* BP (F-43m): dielectric-dependent hybrid r2SCAN theoretical band gap 2.01 eV [experimental value: band gap = 2.0 eV (300 K)]